At the r²SCAN+U level, double perovskite Ca2NiWO6 shows a calculated band gap of 3.4 eV.
At the DFT-HSE06 level, KAg2NbSe4 [Ama2] shows a calculated band gap of 2.1 eV.
According to r²SCANh, Bi11Sc12O44(PO4) [C2] has a calculated band gap of 2.3 eV.
At the DFT-HSE06 level, PtIn6Ge2O9 [Fm-3m, cubic] shows a calculated band gap of 2.5 eV.
According to DFT-r2SCAN, MoAlSi [P3212, trigonal] has a calculated band gap of 0.0 eV.
According to r²SCAN0, Sr3Al2O6 [R32] has a calculated band gap of 6.5 eV. In experiments on Sr3Al2O6 (Pa-3), the band gap is 6.3 eV.
At the DFT-HSE06 level, Cu2ZnSiSe2S2 [Pc] shows a calculated band gap of 2.5 eV.
At the r²SCAN+rVV10 level, Ag16CuHg8Sn7Se8S24 [Cm, monoclinic] shows a calculated band gap of 0.0 eV.
At the DD-r²SCANH level, Al4TiO8 [C2/m, monoclinic] shows a calculated band gap of 5.6 eV.
According to DFT-HSE06, Bi7Ta3O18 [P1, triclinic] has a calculated band gap of 3.7 eV.
At the DFT-HSE06 level, Na3InS3 [C2/c, monoclinic] shows a calculated band gap of 3.4 eV.
At the DFT-HSE06 level, TiS3 [P21/m] shows a calculated band gap of 1.1 eV. Measurements on it find a band gap of 0.9 eV (77 K, photocurrent spectroscopy).
At the DD-r²SCANH with spin-orbit coupling level, CuCd2GaTe4 [I-42m, tetragonal] shows a calculated band gap of 1.1 eV.
At the DFT-r2SCAN level, RuGe2 [C2/m, monoclinic] shows a calculated band gap of 0.0 eV.
At the DFT-HSE06 level, Mg2GeSiP4 [I-4, tetragonal] shows a calculated band gap of 2.1 eV.
At the DFT-HSE06 level, trigonal hafnium molybdate [P-3m1, trigonal] shows a calculated band gap of 4.9 eV.